Calculated properties

HLiPr<sub>2</sub>S<sub>3</sub> (space group Immm)
functional: v2-sregTM
electronic DOS in a window of about ±0.2 eV centered on the Fermi energy: 1.607 states/eV per atom
spin polarisation near the Fermi level: 99.59 %
largest local magnetic moment (spin contribution): 1.932 Bohr magnetons

WMoRhAg (space group Pmmm)
functional: MS2
remark: doubtful: it includes the strain energy of another functional's geometry
ΔH<sub>f</sub>: 0.31 eV atom⁻¹

Cl<sub>6</sub>CsGaPb (space group P312)
functional: MACE-MPA-0+D3(BJ) (machine-learned potential)
atomic volume: 35.0 Å³/atom

ordered Mg<sub>0.5</sub>Hg<sub>0.5</sub>S (space group Pmn2<sub>1</sub>)
functional: HSE06 hybrid DFT
atomic volume: 22.6 Å³/atom

CuNi<sub>2</sub>Ru (space group P-6m2)
functional: r²SCAN+rVV10
ΔH<sub>f</sub>: 0.14 eV atom⁻¹

Al<sub>2</sub>Te<sub>3</sub> (space group Cc)
functional: r2SCAN meta-GGA
atomic volume: 32.5 Å³/atom

MnS<sub>4</sub>SnTl<sub>2</sub> (space group I-42m)
functional: MACE-MPA-0 (machine-learned potential)
atomic volume: 26.8 Å³/atom

Mg2NCl (space group P63/mmc)
functional: DFT (PBEsol)
frequency of the lowest Γ-point optical mode (negative values denote imaginary frequencies): 56.41 cm^-1
direction-averaged lattice contribution to the thermal conductivity at 300 K: 10.46 W/(m K)
κ<sub>ph</sub>(300 K) perpendicular to the c axis: 12.79 W/(m K)
lattice contribution to the c-axis thermal conductivity at 300 K: 5.803 W/(m K)
direction-averaged lattice contribution to the thermal conductivity at 300 K with every element isotopically pure: 11.03 W/(m K)

BaCaMgZn (space group F-43m)
functional: DFT (PBEsol)
electronic DOS in a window of about ±0.2 eV centered on the Fermi energy: 0.855 states/eV per atom
Fermi-surface average of v<sub>F</sub>: 3.467 10⁵ m/s
arithmetic mean of the Voigt and Reuss shear moduli: 12.45 GPa
aggregate Young's modulus Y (VRH): 31.87 GPa
C11: 35.69 GPa
C12: 18.33 GPa

β-MnNi, -1.6% uniaxial strain along [110]
functional: PET-OMat-S (machine-learned potential)
frequency of the lowest Γ-point optical mode (negative values denote imaginary frequencies): 238.5 cm^-1

wurtzite BeS (space group P6<sub>3</sub>mc), -1.5% biaxial strain in the (11-20) plane
functional: SCAN0
calculated E<sub>g</sub> (direct): 7.210 eV
strain-induced change in total energy: 4.874 meV per atom
⟨σ<sub>∥</sub>⟩ (tension positive): -3.699 GPa

CsNaSeF6 (space group P312), +2% biaxial strain in the (0001) plane, other dimensions held
functional: r2SCAN meta-GGA
strain-induced change in total energy: 2.576 meV per atom
⟨σ<sub>∥</sub>⟩ (tension positive): 0.974 GPa

Ba<sub>2</sub>O<sub>6</sub>ScTa (space group I4/mmm), on the lattice of Ba2YTaO6
functional: GW (G0W0@HSE06)
calculated band gap: 5.07 eV
experiment: unstrained Ba2O6ScTa (Fm-3m): band gap = 4.66 eV (powder, diffuse reflectance)

GaInO<sub>8</sub>Sb<sub>2</sub> (space group P-1)
functional: AM05
electron effective mass m*: 0.21 m₀

AgScSrTe<sub>3</sub> (space group Cmcm)
functional: AM05
remark: doubtful: it includes the strain energy of another functional's geometry
ΔH<sub>f</sub>: -1.07 eV atom⁻¹

Sc2PN (space group P4/mmm), at 4.5 GPa
functional: rVV10
remark: without LO-TO splitting
highest optical phonon frequency at Γ: 456 cm^-1